Computed values

We ran r²SCAN on a nanosheet of Cr3CoS4Br4 and found that its ionization energy is 6.44 eV. We ran PBEsol on the (100) surface plane of In3P2Sb in I-4m2 (slab thickness = 8.6 Å) and found that its ionization energy is 4.72 eV. We ran PBE on a sheet of GeBi2Te4 (remark: doubtful) and found that its ionization energy is 4.50 eV. We ran PBE on the (110) surface of MgO in F-43m (8.0 Å film) and found that its ionization energy is 5.42 eV. Experiment gives MgO (Fm-3m) an ionisation energy of 6.7 eV (MIES). When the (11-20) surface plane of Hg2SeTe in R3m (slab thickness = 9.1 Å) is calculated with HSE03, the ionization energy is 5.46 eV. We ran LDA on the (110) surface plane of Si3C2Ge in C2221 (slab thickness = 13.7 Å) and found that its ionization energy is 4.93 eV. We ran PBEsol on the (11-20) surface plane of wurtzite CuCl (slab thickness = 5.6 Å) and found that its ionization energy is 5.51 eV. We ran PBE on the (010) surface plane of Zn4S3Se in Cm (slab thickness = 3.9 Å) and found that its ionization energy is 6.06 eV. We ran r2SCAN+rVV10 on the (11-20) surface of Ga2AlN3 in P3m1 (4.8 Å film) and found that its ionization energy is 5.66 eV. We ran PBE+D3 on a (0001) film of CdSnO3 (about 15 Å thick (on the ordered crystal's own axes), with Sr for the outermost Cd) and found that its ionization energy is 3.10 eV. We ran LDA on the (100) surface plane of tetragonal YOF (slab thickness = 3.8 Å) and found that its ionization energy is 6.00 eV. When a nanosheet of orthorhombic GeS in Pnma (1 ML) is calculated with LDA (remark: doubtful: it relaxed to a cell whose proportions differ from the given one's by over 8%), the ionization energy is 4.61 eV. When GeS (orthorhombic (GeS-type, Pnma)) is measured, the ionisation energy is 5.7 eV (photoemission). We ran WC on a thin film exposing the (11-20) face of MgCdS2 (t_film ≈ 8 Å, surface ∥ parent {110}_cubic) and found that its ionization energy is 6.28 eV. We ran AM05 on the (11-20) surface plane of InScN2 in P3m1 (slab thickness = 3.5 Å) and found that its ionization energy is 4.25 eV. We ran PBEsol on a nanosheet of Bi3SbTe6 (remark: doubtful) and found that its ionization energy is 5.32 eV. We ran PBEsol on the (10-10) surface plane of hexagonal-diamond Ge in P63/mmc (10.4 Å slab, dangling bonds saturated with H) and found that its ionization energy is 4.28 eV.